{"formula": "B3 zinc oxide", "case": "(111) plane strained biaxially by +1.5%", "xc": "rigid-ion Morse (force field)", "remark": "without LO-TO splitting", "maximum zone-center phonon frequency (no LO-TO splitting) [cm-1]": 452, "experimental value": "ZnO (P63mc): highest zone-centre phonon = 552 cm⁻¹ (the silent B1 mode, at 10 K, by inelastic neutron scattering, on a single crystal)"}
{"formula": "cubic rubidium sulfide", "case": "at 1 GPa", "xc": "PBE+D3(BJ)", "remark": "without LO-TO splitting", "maximum zone-center phonon frequency (no LO-TO splitting) [cm-1]": 163}
{"formula": "CuAu-I ordered InGaAs2", "case": "at 4.5 GPa", "xc": "LDA", "remark": "without LO-TO splitting", "maximum zone-center phonon frequency (no LO-TO splitting) [cm-1]": 270}
{"formula": "SiWO5", "sg": "Amm2", "xc": "MACE-MPA-0 (machine-learned potential)", "remark": "without LO-TO splitting", "maximum zone-center phonon frequency (no LO-TO splitting) [cm-1]": 853}
{"formula": "YH2Cl", "sg": "P6/mmm, #191", "xc": "PBE", "remark": "without LO-TO splitting", "maximum zone-center phonon frequency (no LO-TO splitting) [cm-1]": 1292}
{"formula": "Cu2Ta2P3Cl3", "sg": "Amm2", "xc": "MACE-MPA-0 (machine-learned potential)", "remark": "without LO-TO splitting", "maximum zone-center phonon frequency (no LO-TO splitting) [cm-1]": 332}
{"formula": "2H-gold", "case": "(11-20) plane strained biaxially by +1%", "xc": "SevenNet-l3i5 (machine-learned potential)", "remark": "without LO-TO splitting", "maximum zone-center phonon frequency (no LO-TO splitting) [cm-1]": 102}
{"formula": "9R Li", "sg": "R-3m", "case": "+1% uniaxial strain along [0001]", "xc": "PBEsol", "remark": "without LO-TO splitting", "maximum zone-center phonon frequency (no LO-TO splitting) [cm-1]": 275}
{"formula": "CoNiAl2", "sg": "P4/mmm", "xc": "PET-OMAD-S (machine-learned potential)", "remark": "without LO-TO splitting", "maximum zone-center phonon frequency (no LO-TO splitting) [cm-1]": 373}
{"formula": "Ba2RuTaO6", "sg": "P4/mmm, #123", "xc": "MACE-MPA-0 (machine-learned potential)", "remark": "without LO-TO splitting", "maximum zone-center phonon frequency (no LO-TO splitting) [cm-1]": 615}
{"formula": "CdI2-type hafnium disulfide", "case": "under uniaxial strain of -1% in the [11-20] direction", "xc": "PET-OMat-S+D3(BJ) (machine-learned potential)", "remark": "without LO-TO splitting", "maximum zone-center phonon frequency (no LO-TO splitting) [cm-1]": 340, "experimental value": "unstrained HfS2 (P-3m1): highest zone-centre phonon = 338 cm⁻¹ (Raman at room temperature)"}
{"formula": "α-Ti", "sg": "P63/mmc", "xc": "EAM (force field)", "remark": "without LO-TO splitting", "maximum zone-center phonon frequency (no LO-TO splitting) [cm-1]": 288}
{"formula": "Fe2RuNi", "sg": "P4/mmm, #123", "xc": "PET-OMat-S (machine-learned potential)", "remark": "not the ground state; without LO-TO splitting", "maximum zone-center phonon frequency (no LO-TO splitting) [cm-1]": 246}
{"formula": "ScAl2GaO6", "sg": "R3, #146", "xc": "MACE-MPA-0 (machine-learned potential)", "remark": "without LO-TO splitting", "maximum zone-center phonon frequency (no LO-TO splitting) [cm-1]": 684}
{"formula": "In2PAs", "sg": "P-4m2, #115", "case": "at 1 GPa", "xc": "PBE", "remark": "without LO-TO splitting", "maximum zone-center phonon frequency (no LO-TO splitting) [cm-1]": 288}
{"formula": "PdNi3Ge2Si2", "sg": "Pm, #6", "xc": "MACE-MPA-0 (machine-learned potential)", "remark": "without LO-TO splitting", "maximum zone-center phonon frequency (no LO-TO splitting) [cm-1]": 339}